Computed values

| Formula | Symmetry | System | Method | Remark | Calculated E<sub>g</sub> [eV] | measured |
|---|---|---|---|---|---|---|
| tetragonal SrMnPb | P4/nmm, #129 | - | r²SCAN | not the ground state | 0.0 | - |
| Au2CuSn | Fm-3m | at 6 GPa | LDA | - | 0.0 | - |
| orthorhombic ordered CdS<sub>0.25</sub>Se<sub>0.5</sub>Te<sub>0.25</sub> | Amm2, #38 | at p = 8 GPa | HSE | - | 1.2 | - |
| triclinic C<sub>3</sub>H<sub>6</sub>N<sub>8</sub> | P-1, #2 | biaxial ε<sub>∥</sub> = +2%, (001) plane | rVV10 | - | 3.9 | - |
| NaSbTe2 | C2/c | - | TASK | - | 0.9 | NaSbTe2 (alloy, Fm-3m): band gap 0.47 eV |
| hexagonal V<sub>2</sub>CO | P6<sub>3</sub>/mmc, #194 | applied [0001]–[1-100] shear of +3.6% | WC | - | 0.0 | - |
| NaGe6 | Cmcm | - | HISS | - | 0.0 | - |
| orthorhombic AgCu<sub>4</sub>NiSn<sub>2</sub> | Pmm2, #25 | uniaxial [010] strain of -2% | r²SCAN | - | 0.0 | - |